DFT results

FeZn₆ in Fm3̄m, ferromagnetically ordered
functional: HSE06 hybrid DFT
net magnetic moment μ: 0.3 μB/atom

C₁₈H₁₀Cl₂As₂ in P2₁/c
functional: HSE06+D3
theoretical minimum direct band gap: 3.486 eV

K₅PdAgO₂ in P4/mmm
functional: MACE-MPA-0 (machine-learned potential)
Hill shear modulus: 10.05 GPa
Hill Young's modulus EH: 24.98 GPa
elastic stiffness coefficient c11: 31.31 GPa
elastic stiffness coefficient c12: 5.43 GPa
elastic stiffness coefficient c13: 6.51 GPa
elastic stiffness coefficient c33: 49.01 GPa

Ag5Au3 in P2/m
functional: MACE-MPA-0 (machine-learned potential)
lowest zone-center optical phonon frequency (negative if imaginary): 53.55 cm⁻¹

La₈As₄Sb₃P in I4/mmm, uniaxially strained by +4.5% along [001]
functional: DFT (PBEsol)
V/N: 31 Å^3/atom

β-Li₃TaO₄
functional: HSE06 hybrid DFT
lattice parameter along the a axis: 8.494 Å
b lattice parameter: 8.506 Å
lattice constant c: 9.274 Å
density ρ: 5.919 g/cm³
mean NN distance: 1.975 Å
interaxial angle β in the conventional cell: 117.1 degrees
measured: a = 8.508, b = 8.516, c = 9.338 Å (diffraction, on the paper's own axes)

ZnHg₂SSe₂ in P3m1
functional: PET-OMat-S (machine-learned potential)
remark: without LO-TO splitting
highest optical phonon frequency at Γ: 184 cm⁻¹

HfTa₂SiC₄ in P3m1
functional: HSE06 hybrid DFT
bulk modulus B: 195 GPa